Stillinger-Weber (force field) predicts that Hg6S2TeSe3 (P1) has a v<sub>t</sub> (polycrystal) of 1.552 km/s and a Debye temperature Θ<sub>D</sub> from the average sound velocity of 171.1 K. DD-PBE0+SOC gives GeBi<sub>2</sub>Te<sub>4</sub> (R-3m) (remark: doubtful: the gap is so narrow that the bands may be crossed or inverted) a calculated bandgap of 0.07 eV. In the lab, it shows a band gap of 0.2 eV. r2SCAN+D3(BJ) gives Cs<sub>6</sub>OS<sub>2</sub> (P-3m1) a heat of formation of -1.24 eV atom⁻¹. PET-OMat-S (machine-learned potential) predicts that ZnBeTe<sub>2</sub> (P3m1) (-2.25% biaxial strain parallel to (0001), zero out-of-plane strain) has a total energy per atom referenced to zero strain of 10.27 meV per atom and a mean biaxial stress (tension positive) of -2.938 GPa. r²SCAN predicts that MoSi<sub>2</sub> (Cmcm) has an average volume per atom of 13.6 Å³ per atom. Measurements on MoSi2 (I4/mmm) find a volume of 13.42 Å³/atom (diffraction). r²SCAN gives Cs2RbInF6 (R-3) a lowest ω<sub>opt</sub>(Γ) (< 0 if imaginary) of 18.19 1/cm, an average high-frequency dielectric constant of 2.173, an orientationally averaged refractive index in the long-wavelength limit of 1.474 and a refractive index difference n<sub>e</sub> − n<sub>o</sub> of -0.001. HSE predicts that VNbMoP3 (R3) has an average volume per atom of 14.3 Å³ per atom. HSE predicts that SrCdSi (P63/mmc) (on the lattice of SrAgSi) (remark: without LO-TO splitting) has a highest optical phonon frequency at Γ of 328 1/cm.